Calculated properties

Experimentally, WS2 (3R, R3m) at ambient pressure has an optical gap of 2.07 eV.
Q: What does HSE06@PBE give for 3R-WS2 (R3m) (at 1.5 GPa)?
A: The calculated E_gap is 1.2 eV.

Q: What does MACE-MPA-0 (machine-learned potential) give for ScIn2BN4 (P3m1)?
A: The formation energy per atom is -0.3 eV atom⁻¹.

Q: What does DFT-PBE give for ordered Cs0.5Na0.5Cl (R-3m)?
A: The lowest optical phonon frequency at Γ (imaginary shown as negative) is 67.84 cm^-1 and the mean high-frequency relative permittivity is 2.511.

Task: estimate the PBE+SOC result for a sheet of Ge2SSe (+2% biaxial strain in its plane).
Answer: ionization potential (IP) 5.0 eV

As measured, unstrained SiC (3C (zinc blende), F-43m) has a highest zone-centre phonon of 797.5 cm⁻¹ (292 K, FTIR reflectance).
Q: What does DFT-PBEsol give for 4H-carborundum (+4.5% biaxial strain in (0001), no Poisson relaxation) (remark: without LO-TO splitting)?
A: The highest optical phonon frequency at Γ is 856 cm^-1.

Experimentally, Nb3Ga (Pm-3n) has a volume of 17.21 Å³/atom (diffraction).
Q: What does DFT-PBE give for Nb3Ga (Pm-3m)?
A: The V/N is 17 Å³/atom.

Task: estimate the DFT-PBE result for Ta4Ge3C (P-43m).
Answer: theoretical density 9.186 g/cm3, mean nearest-neighbor separation 2.243 Å, lattice parameter along the a axis 5.566 Å and avg. 1NN shell distance (Ta site) 2.061 Å

Task: estimate the RPBE result for ordered CsI0.5Br0.5 (Fm-3m).
Answer: calculated E_gap 4.6 eV

Q: What does DFT-PBE give for cubic perovskite barium titanium oxide (+1% equibiaxial strain in (001)) (remark: doubtful)?
A: The mh* (harmonic average over directions) is 1.203 m_e.

Q: What does DFT-PBE give for LiPd (P-6m2)?
A: The density of electronic states g(E) within roughly 0.2 eV on either side of the Fermi level is 0.327 states/eV per atom and the average Fermi velocity is 7.327 10⁵ m/s.

Q: What does DFT-PBE give for Cd2Bi (P6/mmm) (remark: without LO-TO splitting)?
A: The highest optical phonon frequency at Γ is 122 cm^-1.

Q: What does DFT-PBEsol give for MnZnS2 (Cm)?
A: The V/N is 20 Å³/atom.

Q: What does LDA (VWN) give for CuAuTe2 (R-3m) (constrained to the CuSbTe2 lattice)?
A: The density of electronic states g(E) within roughly 0.2 eV on either side of the Fermi level is 0.569 states/eV per atom and the average Fermi velocity is 7.607 10⁵ m/s.

Experiment gives MnCl2 (scacchite, R-3m) a density of 2.977 g/cm³ (298 K, specific gravity).
Task: estimate the rev-vdW-DF2 result for MnCl2 (C2/m).
Answer: lattice parameter along the a axis 6.307 Å, unit cell dimension b 3.648 Å, unit cell dimension c 5.774 Å, theoretical density 3.146 g/cm3, mean nearest-neighbor separation 2.522 Å and β (conventional cell) 90.18 °

Experimentally, unstrained HfSiO4 (amorphous) has a band gap of 6.0 eV.
Task: estimate the GW (G0W0 from PBE) result for hafnium orthosilicate (HfSiO4) (Cmmm) (+2.4% equibiaxial strain in (100)).
Answer: calculated E_gap 3.7 eV

Measurements on NiSb (P63/mmc) find a volume of 17.28 Å³/atom (diffraction).
Task: estimate the DFT-r2SCAN result for nickel monoantimonide (NiSb) (Fm-3m).
Answer: V/N 18 Å³/atom